DFT results

At the Boltzmann equation in the hybrid HSE06 level, CsYCdSe3 (space group Cmcm) (temperature: 300) shows a direction-averaged lattice thermal conductivity κ_lat at 300 K from the HSE06 phonon BTE of 0.88 W/(m K), a lowest principal lattice thermal conductivity (LTC) at 300 K from an HSE06 phonon BTE calculation of 0.32 W/(m K), a highest-to-lowest directional ratio of lattice thermal conductivity κ_l at 300 K obtained by solving the BTE with HSE06 of 4.51, an average fractional linewidth Γ/ω at T = 300 K from the HSE06 phonon BTE of 3.77 % and a relative coherence contribution to the lattice thermal conductivity at 300 K (BTE, HSE06) of 11.04 %.
At the Boltzmann equation in the hybrid HSE06 level, La2ReO5 (space group #87) (temperature: 300) shows a direction-averaged lattice thermal conductivity κ_lat at 300 K from the HSE06 phonon BTE of 5.35 W/(m K), a lowest principal lattice thermal conductivity (LTC) at 300 K from an HSE06 phonon BTE calculation of 5.29 W/(m K), a highest-to-lowest directional ratio of lattice thermal conductivity κ_l at 300 K obtained by solving the BTE with HSE06 of 1.04, an average fractional linewidth Γ/ω at T = 300 K from the HSE06 phonon BTE of 2.96 % and a relative coherence contribution to the lattice thermal conductivity at 300 K (BTE, HSE06) of 8.00 %.
At the Boltzmann equation in the hybrid HSE06 level, Cu2CdSnSe3S (space group #8) (temperature: 300) shows a direction-averaged lattice thermal conductivity κ_lat at 300 K from the HSE06 phonon BTE of 4.96 W/(m K), a lowest principal lattice thermal conductivity (LTC) at 300 K from an HSE06 phonon BTE calculation of 4.50 W/(m K), a highest-to-lowest directional ratio of lattice thermal conductivity κ_l at 300 K obtained by solving the BTE with HSE06 of 1.18, an average fractional linewidth Γ/ω at T = 300 K from the HSE06 phonon BTE of 4.11 % and a relative coherence contribution to the lattice thermal conductivity at 300 K (BTE, HSE06) of 2.06 %.
According to Boltzmann equation in the hybrid HSE06, Hg2CdSe3 (space group Imm2) (temperature: 300) has a direction-averaged lattice thermal conductivity κ_lat at 300 K from the HSE06 phonon BTE of 1.09 W/(m K), a lowest principal lattice thermal conductivity (LTC) at 300 K from an HSE06 phonon BTE calculation of 1.03 W/(m K), a highest-to-lowest directional ratio of lattice thermal conductivity κ_l at 300 K obtained by solving the BTE with HSE06 of 1.12, an average fractional linewidth Γ/ω at T = 300 K from the HSE06 phonon BTE of 4.50 % and a relative coherence contribution to the lattice thermal conductivity at 300 K (BTE, HSE06) of 7.00 %.
According to Boltzmann equation in the hybrid HSE06, La4O4SeS2 (space group #38) (temperature: 300) has a direction-averaged lattice thermal conductivity κ_lat at 300 K from the HSE06 phonon BTE of 6.16 W/(m K), a lowest principal lattice thermal conductivity (LTC) at 300 K from an HSE06 phonon BTE calculation of 3.78 W/(m K), a highest-to-lowest directional ratio of lattice thermal conductivity κ_l at 300 K obtained by solving the BTE with HSE06 of 2.05, an average fractional linewidth Γ/ω at T = 300 K from the HSE06 phonon BTE of 1.85 % and a relative coherence contribution to the lattice thermal conductivity at 300 K (BTE, HSE06) of 3.36 %.
According to Boltzmann equation in the hybrid HSE06, MgV3O7 (space group #62) (remark: without scattering by spins) has a direction-averaged lattice thermal conductivity κ_lat at 300 K from the HSE06 phonon BTE of 2.61 W/(m K).
According to Boltzmann equation in the hybrid HSE06, Mg2SnSiN4 (space group #121) (temperature: 300) has a direction-averaged lattice thermal conductivity κ_lat at 300 K from the HSE06 phonon BTE of 50.53 W/(m K), a lowest principal lattice thermal conductivity (LTC) at 300 K from an HSE06 phonon BTE calculation of 42.55 W/(m K), a highest-to-lowest directional ratio of lattice thermal conductivity κ_l at 300 K obtained by solving the BTE with HSE06 of 1.28 and an average fractional linewidth Γ/ω at T = 300 K from the HSE06 phonon BTE of 0.35 %.
At the Boltzmann equation in the hybrid HSE06 level, Ca3AlAs3 (space group Pnma) (temperature: 300) shows a direction-averaged lattice thermal conductivity κ_lat at 300 K from the HSE06 phonon BTE of 2.21 W/(m K), a lowest principal lattice thermal conductivity (LTC) at 300 K from an HSE06 phonon BTE calculation of 1.45 W/(m K), a highest-to-lowest directional ratio of lattice thermal conductivity κ_l at 300 K obtained by solving the BTE with HSE06 of 2.40, an average fractional linewidth Γ/ω at T = 300 K from the HSE06 phonon BTE of 1.42 % and a relative coherence contribution to the lattice thermal conductivity at 300 K (BTE, HSE06) of 10.42 %.
According to Boltzmann equation in the hybrid HSE06, Y2O2(O2) (space group #12) (temperature: 300) has a direction-averaged lattice thermal conductivity κ_lat at 300 K from the HSE06 phonon BTE of 16.93 W/(m K), a lowest principal lattice thermal conductivity (LTC) at 300 K from an HSE06 phonon BTE calculation of 15.11 W/(m K), a highest-to-lowest directional ratio of lattice thermal conductivity κ_l at 300 K obtained by solving the BTE with HSE06 of 1.18, an average fractional linewidth Γ/ω at T = 300 K from the HSE06 phonon BTE of 1.20 % and a relative coherence contribution to the lattice thermal conductivity at 300 K (BTE, HSE06) of 1.00 %.
At the Boltzmann equation in the hybrid HSE06 level, chalcopyrite AgAlTe2 (temperature: 300) shows a direction-averaged lattice thermal conductivity κ_lat at 300 K from the HSE06 phonon BTE of 1.97 W/(m K), a lowest principal lattice thermal conductivity (LTC) at 300 K from an HSE06 phonon BTE calculation of 1.88 W/(m K), a highest-to-lowest directional ratio of lattice thermal conductivity κ_l at 300 K obtained by solving the BTE with HSE06 of 1.07 and an average fractional linewidth Γ/ω at T = 300 K from the HSE06 phonon BTE of 2.22 %.
Measurements on NbCoSn (F-43m) find a thermal conductivity of 9.8 W/(m K) (polycrystal, 323 K, less the electrons' part, laser flash). At the Boltzmann equation in the hybrid HSE06 level, NbCoSn half-Heusler (temperature: 300) shows a direction-averaged lattice thermal conductivity κ_lat at 300 K from the HSE06 phonon BTE of 23.90 W/(m K), a lowest principal lattice thermal conductivity (LTC) at 300 K from an HSE06 phonon BTE calculation of 23.90 W/(m K), a highest-to-lowest directional ratio of lattice thermal conductivity κ_l at 300 K obtained by solving the BTE with HSE06 of 1.00, an average fractional linewidth Γ/ω at T = 300 K from the HSE06 phonon BTE of 0.57 % and a relative coherence contribution to the lattice thermal conductivity at 300 K (BTE, HSE06) of 0.56 %.
At the Boltzmann equation in the hybrid HSE06+D3 level, TmOI (space group #129) (temperature: 300) shows a direction-averaged lattice thermal conductivity κ_lat at 300 K from the HSE06 phonon BTE of 6.53 W/(m K), a lowest principal lattice thermal conductivity (LTC) at 300 K from an HSE06 phonon BTE calculation of 0.90 W/(m K), a highest-to-lowest directional ratio of lattice thermal conductivity κ_l at 300 K obtained by solving the BTE with HSE06 of 10.34, an average fractional linewidth Γ/ω at T = 300 K from the HSE06 phonon BTE of 1.42 % and a relative coherence contribution to the lattice thermal conductivity at 300 K (BTE, HSE06) of 1.37 %.
According to Boltzmann equation in the hybrid HSE06, TiGeO4 (space group #65) (temperature: 300) has a direction-averaged lattice thermal conductivity κ_lat at 300 K from the HSE06 phonon BTE of 19.04 W/(m K), a lowest principal lattice thermal conductivity (LTC) at 300 K from an HSE06 phonon BTE calculation of 14.19 W/(m K), a highest-to-lowest directional ratio of lattice thermal conductivity κ_l at 300 K obtained by solving the BTE with HSE06 of 1.89, an average fractional linewidth Γ/ω at T = 300 K from the HSE06 phonon BTE of 2.40 % and a relative coherence contribution to the lattice thermal conductivity at 300 K (BTE, HSE06) of 2.56 %.
At the Boltzmann equation in the hybrid HSE06 level, Mg2GaCr3S8 (space group #166) (temperature: 300) (remark: without scattering by spins) shows a direction-averaged lattice thermal conductivity κ_lat at 300 K from the HSE06 phonon BTE of 11.16 W/(m K), a lowest principal lattice thermal conductivity (LTC) at 300 K from an HSE06 phonon BTE calculation of 10.67 W/(m K) and a highest-to-lowest directional ratio of lattice thermal conductivity κ_l at 300 K obtained by solving the BTE with HSE06 of 1.07.
According to Boltzmann equation in the hybrid HSE06, Al2SiSe (space group I-42d) (temperature: 300) has a direction-averaged lattice thermal conductivity κ_lat at 300 K from the HSE06 phonon BTE of 17.74 W/(m K), a lowest principal lattice thermal conductivity (LTC) at 300 K from an HSE06 phonon BTE calculation of 17.15 W/(m K), a highest-to-lowest directional ratio of lattice thermal conductivity κ_l at 300 K obtained by solving the BTE with HSE06 of 1.05, an average fractional linewidth Γ/ω at T = 300 K from the HSE06 phonon BTE of 0.81 % and a relative coherence contribution to the lattice thermal conductivity at 300 K (BTE, HSE06) of 0.80 %.
Measurements on Sc2SiO5 (C2/c) find a thermal conductivity of 7.5 W/(m K) (monoclinic C2/c, single crystal, 303 K, undoped). According to Boltzmann equation in the hybrid HSE06, X2-Sc2SiO5 (temperature: 300) has a direction-averaged lattice thermal conductivity κ_lat at 300 K from the HSE06 phonon BTE of 3.09 W/(m K), a lowest principal lattice thermal conductivity (LTC) at 300 K from an HSE06 phonon BTE calculation of 2.85 W/(m K), a highest-to-lowest directional ratio of lattice thermal conductivity κ_l at 300 K obtained by solving the BTE with HSE06 of 1.23, an average fractional linewidth Γ/ω at T = 300 K from the HSE06 phonon BTE of 3.14 % and a relative coherence contribution to the lattice thermal conductivity at 300 K (BTE, HSE06) of 28.59 %.
At the Boltzmann equation in the hybrid HSE06 level, Cu3PSe4 (space group I-42m) (temperature: 300) shows a direction-averaged lattice thermal conductivity κ_lat at 300 K from the HSE06 phonon BTE of 2.40 W/(m K), a lowest principal lattice thermal conductivity (LTC) at 300 K from an HSE06 phonon BTE calculation of 2.33 W/(m K), a highest-to-lowest directional ratio of lattice thermal conductivity κ_l at 300 K obtained by solving the BTE with HSE06 of 1.09, an average fractional linewidth Γ/ω at T = 300 K from the HSE06 phonon BTE of 4.89 % and a relative coherence contribution to the lattice thermal conductivity at 300 K (BTE, HSE06) of 5.71 %.
According to Boltzmann equation in the hybrid HSE06, KNb3O8 (space group P21/c) (temperature: 300) has a direction-averaged lattice thermal conductivity κ_lat at 300 K from the HSE06 phonon BTE of 2.08 W/(m K), a lowest principal lattice thermal conductivity (LTC) at 300 K from an HSE06 phonon BTE calculation of 1.23 W/(m K), a highest-to-lowest directional ratio of lattice thermal conductivity κ_l at 300 K obtained by solving the BTE with HSE06 of 2.48, an average fractional linewidth Γ/ω at T = 300 K from the HSE06 phonon BTE of 2.86 % and a relative coherence contribution to the lattice thermal conductivity at 300 K (BTE, HSE06) of 32.75 %.
According to Boltzmann equation in the hybrid HSE06, Cu3PS4 (space group Pmn21) (temperature: 300) has a direction-averaged lattice thermal conductivity κ_lat at 300 K from the HSE06 phonon BTE of 3.44 W/(m K), an average fractional linewidth Γ/ω at T = 300 K from the HSE06 phonon BTE of 4.32 % and a relative coherence contribution to the lattice thermal conductivity at 300 K (BTE, HSE06) of 4.83 %.
In experiments on ZnGa2O4 (Fd-3m), the thermal conductivity is 22.13 W/(m K) (spinel, single crystal, 298 K). According to Boltzmann equation in the hybrid HSE06, cubic spinel ZnGa2O4 (temperature: 300, grain: 20) has a direction-averaged lattice thermal conductivity κ_lat at 300 K from the HSE06 phonon BTE of 23.34 W/(m K), a lowest principal lattice thermal conductivity (LTC) at 300 K from an HSE06 phonon BTE calculation of 23.34 W/(m K), a highest-to-lowest directional ratio of lattice thermal conductivity κ_l at 300 K obtained by solving the BTE with HSE06 of 1.00, an average fractional linewidth Γ/ω at T = 300 K from the HSE06 phonon BTE of 1.60 %, a relative coherence contribution to the lattice thermal conductivity at 300 K (BTE, HSE06) of 3.00 % and a mean LTC in 20 nm grains at 300 K from Boltzmann transport calculations with the HSE06 hybrid functional of 5.29 W/(m K).
At the Boltzmann equation in the hybrid HSE06 level, Ca3SbBO3 (space group P63/mmc) (temperature: 300) shows a direction-averaged lattice thermal conductivity κ_lat at 300 K from the HSE06 phonon BTE of 2.23 W/(m K), a lowest principal lattice thermal conductivity (LTC) at 300 K from an HSE06 phonon BTE calculation of 2.11 W/(m K), a highest-to-lowest directional ratio of lattice thermal conductivity κ_l at 300 K obtained by solving the BTE with HSE06 of 1.17, an average fractional linewidth Γ/ω at T = 300 K from the HSE06 phonon BTE of 5.83 % and a relative coherence contribution to the lattice thermal conductivity at 300 K (BTE, HSE06) of 12.90 %.
At the Boltzmann equation in the hybrid HSE06 level, CaCu3O4 (space group #223) (temperature: 300) (remark: without scattering by spins) shows a direction-averaged lattice thermal conductivity κ_lat at 300 K from the HSE06 phonon BTE of 17.52 W/(m K), a lowest principal lattice thermal conductivity (LTC) at 300 K from an HSE06 phonon BTE calculation of 17.52 W/(m K) and a highest-to-lowest directional ratio of lattice thermal conductivity κ_l at 300 K obtained by solving the BTE with HSE06 of 1.00.
According to Boltzmann equation in the hybrid HSE06, ZnPtO3 (space group R3c) (temperature: 300) has a direction-averaged lattice thermal conductivity κ_lat at 300 K from the HSE06 phonon BTE of 17.93 W/(m K), a κ_L along the lowest-κ_L direction (HSE06, 300 K) of 17.62 W/(m K), a lattice thermal conductivity anisotropy κ_max/κ_min at 300 K (HSE06) of 1.05, a mode-averaged phonon linewidth normalized by frequency at 300 K with the HSE06 hybrid functional of 1.3 % and a relative coherence contribution to the lattice thermal conductivity at 300 K (BTE, HSE06) of 1.57 %.
According to Boltzmann equation in the hybrid HSE06, CuAlSnSe4 (space group #82) (temperature: 300) has a direction-averaged lattice thermal conductivity κ_lat at 300 K from the HSE06 phonon BTE of 4.77 W/(m K), a lowest principal lattice thermal conductivity (LTC) at 300 K from an HSE06 phonon BTE calculation of 4.19 W/(m K), a highest-to-lowest directional ratio of lattice thermal conductivity κ_l at 300 K obtained by solving the BTE with HSE06 of 1.42 and an average fractional linewidth Γ/ω at T = 300 K from the HSE06 phonon BTE of 1.57 %.